SevenNet-0 (machine-learned potential) gives TaSiC₂ in R3m a C44 of 58.08 GPa, a Poisson's ratio (Voigt–Reuss–Hill average) of 0.341, a longitudinal wave velocity of the polycrystalline aggregate of 6.042 km/s, a speed of sound (shear waves, polycrystal) of 2.971 km/s and a θ_D from the mean sound velocity of 431.4 K.

PET-MAD-S 1.6+D3(BJ) (machine-learned potential) gives the sodium tantalum nitride NaTaN₂ in I-42d a C44 of 48.23 GPa, a Poisson's ratio (Voigt–Reuss–Hill average) of 0.277, a longitudinal wave velocity of the polycrystalline aggregate of 4.220 km/s, a speed of sound (shear waves, polycrystal) of 2.343 km/s and a θ_D from the mean sound velocity of 311.8 K.

SevenNet-l3i5 (machine-learned potential) gives the tantalum niobium vanadium nitride TaNb₂V₂N₅ in P3m1 a C44 of 16.62 GPa, a Poisson's ratio (Voigt–Reuss–Hill average) of 0.386, a longitudinal wave velocity of the polycrystalline aggregate of 6.556 km/s, a speed of sound (shear waves, polycrystal) of 2.825 km/s and a θ_D from the mean sound velocity of 434.6 K.

PBEsol predicts that the lead tin telluride PbSn₄Te₅ in R-3m has a C44 of 49.08 GPa, a Poisson's ratio (Voigt–Reuss–Hill average) of 0.242, a longitudinal wave velocity of the polycrystalline aggregate of 3.505 km/s, a speed of sound (shear waves, polycrystal) of 2.046 km/s and a θ_D from the mean sound velocity of 213.7 K.

SevenNet-l3i5 (machine-learned potential) predicts that CaCdPH in R-3m has a C44 of 28.70 GPa, a Poisson's ratio (Voigt–Reuss–Hill average) of 0.270, a longitudinal wave velocity of the polycrystalline aggregate of 4.650 km/s, a speed of sound (shear waves, polycrystal) of 2.612 km/s and a θ_D from the mean sound velocity of 322.7 K.

PET-OMat-S (machine-learned potential) predicts that the potassium aluminum thallium iodide K₂AlTlI₆ in R3 has a C44 of 6.07 GPa, a Poisson's ratio (Voigt–Reuss–Hill average) of 0.335, a longitudinal wave velocity of the polycrystalline aggregate of 2.089 km/s, a speed of sound (shear waves, polycrystal) of 1.041 km/s and a θ_D from the mean sound velocity of 98.05 K.

MACE-MPA-0 (machine-learned potential) gives the calcium silver germanide CaAgGe in P6₃/mmc a C44 of 27.51 GPa, a Poisson's ratio (Voigt–Reuss–Hill average) of 0.255, a longitudinal wave velocity of the polycrystalline aggregate of 4.008 km/s, a speed of sound (shear waves, polycrystal) of 2.300 km/s and a θ_D from the mean sound velocity of 269.5 K.

PBEsol predicts that SnGe₁₂Si₃ in P3m1 has a C44 of 39.98 GPa, a Poisson's ratio (Voigt–Reuss–Hill average) of 0.219, an empirical-model Hv of 7.243 GPa, a longitudinal wave velocity of the polycrystalline aggregate of 5.231 km/s, a speed of sound (shear waves, polycrystal) of 3.137 km/s and a θ_D from the mean sound velocity of 364.0 K.

PET-OMAD-S (machine-learned potential) predicts that the Ta-Ti-Ru compound TaTi₂Ru₃ in P4/mmm has a C44 of 89.87 GPa, a Poisson's ratio (Voigt–Reuss–Hill average) of 0.320, a longitudinal wave velocity of the polycrystalline aggregate of 5.546 km/s, a speed of sound (shear waves, polycrystal) of 2.852 km/s and a θ_D from the mean sound velocity of 389.2 K.

PBEsol gives ZnHg₅S₂Te₄ in P3m1 a C44 of 13.05 GPa, a Poisson's ratio (Voigt–Reuss–Hill average) of 0.354, a longitudinal wave velocity of the polycrystalline aggregate of 2.979 km/s, a speed of sound (shear waves, polycrystal) of 1.415 km/s and a θ_D from the mean sound velocity of 152.2 K.

PBEsol predicts that Cd₅S₂Se₂Te in R3m has a C44 of 12.88 GPa, a Poisson's ratio (Voigt–Reuss–Hill average) of 0.367, a longitudinal wave velocity of the polycrystalline aggregate of 3.638 km/s, a speed of sound (shear waves, polycrystal) of 1.666 km/s and a θ_D from the mean sound velocity of 184.5 K.

PET-OMAD-S (machine-learned potential) gives the Zr-Nb-Pd compound Zr₂Nb₂Pd in I4/mmm a C44 of 43.87 GPa, a Poisson's ratio (Voigt–Reuss–Hill average) of 0.357, a longitudinal wave velocity of the polycrystalline aggregate of 4.677 km/s, a speed of sound (shear waves, polycrystal) of 2.206 km/s and a θ_D from the mean sound velocity of 279.4 K.

PET-OMat-S (machine-learned potential) predicts that RbNaAl2Si2 in P4mm has a C44 of 7.02 GPa, a Poisson's ratio (Voigt–Reuss–Hill average) of 0.216, a longitudinal wave velocity of the polycrystalline aggregate of 3.484 km/s, a speed of sound (shear waves, polycrystal) of 2.098 km/s and a θ_D from the mean sound velocity of 233.4 K.

PET-OMat-S (machine-learned potential) predicts that V2Cu2C in R-3m has a C44 of 71.42 GPa, a Poisson's ratio (Voigt–Reuss–Hill average) of 0.286, a longitudinal wave velocity of the polycrystalline aggregate of 6.151 km/s, a speed of sound (shear waves, polycrystal) of 3.365 km/s and a θ_D from the mean sound velocity of 490.7 K.

PET-OMAD-S (machine-learned potential) gives magnesium silver antimonide in P6₃mc a C44 of 13.19 GPa, a Poisson's ratio (Voigt–Reuss–Hill average) of 0.447, a longitudinal wave velocity of the polycrystalline aggregate of 3.427 km/s, a speed of sound (shear waves, polycrystal) of 1.062 km/s and a θ_D from the mean sound velocity of 128.2 K. In experiments on MgAgSb (I-4c2), the transverse speed of sound is 1.715 km/s. In experiments on MgAgSb (phase not stated), the longitudinal speed of sound is 3708 m/s (polycrystal).

MACE-MPA-0 (machine-learned potential) gives the vanadium molybdenum tantalum oxide VMoTaO₆ in P4₂nm (remark: not the ground state) a C44 of 73.83 GPa, a Poisson's ratio (Voigt–Reuss–Hill average) of 0.328, a longitudinal wave velocity of the polycrystalline aggregate of 6.949 km/s, a speed of sound (shear waves, polycrystal) of 3.514 km/s and a θ_D from the mean sound velocity of 516.3 K.